chalcopyrite AgGaS2, (110) surface plane, 4.1 Å thick layer / PBE0@PBE / E_vac − E_VBM: 7.5 eV
Sn3ZnO4 (Amm2), sheet, 2 layers / PBE+D3(BJ) / nearest-neighbor distance averaged over all atoms: 2.112 Å / distance between the outermost atomic planes: 7.176 Å / mean interlayer distance: 4.730 Å
SnS2, sheet / PBE+D3(BJ) / E_vac − E_VBM: 6.8 eV
Nb2AsP (No. 44), (010) surface plane, 3.4 Å thick layer / optB88-vdW (remark: doubtful: the gap is so narrow that the bands may be crossed or inverted) / calculated electronic band gap: 0.1 eV
NbIr3, (111) thin film, with a thickness of about 9 Å / GGA-PBE / lattice constant a: 5.544 Å / nearest-neighbor distance averaged over all atoms: 2.666 Å / distance between the outermost atomic planes: 6.680 Å
MnP-type PtSi / GGA-PBEsol / lattice constant a: 5.574 Å / b: 3.599 Å / c-axis length: 5.920 Å / density: 12.48 g cm⁻³ / nearest-neighbor distance averaged over all atoms: 2.420 Å / smallest interatomic separation: 2.420 Å; vs lab value: a = 5.577 Å (diffraction, on the paper's own axes), density = 12.4 g/cm³ (orthorhombic, 298 K)
alpha-cristobalite SiO2 (No. 92) / DFT-LDA / formation energy from the elements: -3.1 eV atom⁻¹; vs lab value: formation enthalpy = -909.5 kJ/mol (α-cristobalite, 298 K)
Ca2N (No. 166) / GGA-PBE / density of states N(E) averaged over approximately E_F ± 0.2 eV: 0.307 states/eV per atom / Fermi-surface average of v_F: 4.543 10⁵ m/s